{"compound": "Ti3W", "space_group": "Cmcm", "method": "HSE06", "remark": "doubtful: it relaxed to a cell whose proportions differ from the given one's by over 8%", "calculated band gap [eV]": 0.0}
{"compound": "Mg3Zn2O5", "space_group": "Immm", "system": "P = 2 GPa", "method": "r²SCAN", "volume [Å³/atom]": 9}
{"compound": "Mg2In3GaO8", "space_group": "R-3m", "system": "biaxially strained by -1.2% in the (11-20) plane", "method": "r²SCAN", "lattice constant a [Å]": 6.213, "lattice constant c [Å]": 14.93, "density [g/cm³]": 5.834, "mean distance to the nearest neighbour [Å]": 2.031, "shortest distance from O to its first shell of neighbours [Å]": 1.947, "longest distance from O to its first shell of neighbours [Å]": 2.175}
{"compound": "PdP2O6", "space_group": "Pmna", "system": "-1.5% uniaxial strain along [100]", "method": "HSE06", "remark": "without LO-TO splitting", "highest zone-center phonon [cm-1]": 1235}
{"compound": "CdRh2In", "space_group": "Fm-3m", "method": "MS-PBEl", "density of states within about 0.2 eV of the Fermi level [states/eV per atom]": 0.353, "mean Fermi velocity [10⁵ m/s]": 6.315}
{"compound": "cesium hexafluoroplatinate(IV)", "space_group": "Fm-3m", "method": "HSEsol", "calculated smallest direct gap [eV]": 5.003}
{"compound": "LaPtGe3", "space_group": "I4mm", "method": "PET-OMAD-S (machine-learned potential)", "formation energy [eV/atom]": -0.8}
{"compound": "LiSH", "space_group": "Ama2", "measured": "a = 6.157, b = 5.618, c = 5.515 Å (diffraction, on the paper's own axes); LiSH (P42/mmc): density = 1.38 g/cm³", "method": "HSE06", "lattice constant a [Å]": 6.122, "lattice constant b [Å]": 5.576, "lattice constant c [Å]": 5.544, "density [g/cm³]": 1.404, "mean distance to the nearest neighbour [Å]": 1.724, "mean distance from S to its nearest neighbour [Å]": 1.343}
{"compound": "Ba2Ag5LaSe5S", "space_group": "Cm", "system": "under biaxial strain of +1% in the (010) plane, other dimensions fixed", "method": "PBEsol", "remark": "doubtful", "mean electronic relative permittivity": 8.409, "long-wavelength refractive index (mean over directions)": 2.900}
{"compound": "lanthanum niobate", "space_group": "Cmc21", "measured": "LaNbO4 (monoclinic fergusonite, C2/c): band gap = 4.35 eV (powder, UV-vis diffuse reflectance)", "method": "HSE06", "calculated band gap [eV]": 4.4}
{"compound": "RuPtO4", "space_group": "Cmmm", "method": "r²SCAN", "longest distance from Ru to its first shell of neighbours [Å]": 1.979}
{"compound": "Ca6Se3O2", "space_group": "C2/m", "system": "biaxially strained by -0.5% in the (001) plane", "method": "evGW@r2SCAN", "calculated smallest direct gap [eV]": 2.009}
{"compound": "A-type Y2O3", "space_group": "P-3m1", "system": "+1.8% shear strain between [0001] and [11-20]", "measured": "unstrained Y2O3 (Ia-3): band gap = 5.6 eV (approximate)", "method": "r2SCAN+D3(BJ)", "calculated smallest direct gap [eV]": 5.250}
{"compound": "KRbBi2S4", "space_group": "C2", "method": "TASK", "electron effective mass [m_e]": 0.59}
{"compound": "aluminum monoxycarbide", "space_group": "P-4m2", "system": "biaxially strained by +1% in the (001) plane", "method": "r²SCAN", "remark": "without LO-TO splitting", "highest zone-center phonon [cm-1]": 808}
{"compound": "InGaN2", "space_group": "R3m", "system": "P = 4 GPa", "method": "PBEsol", "volume [Å³/atom]": 13}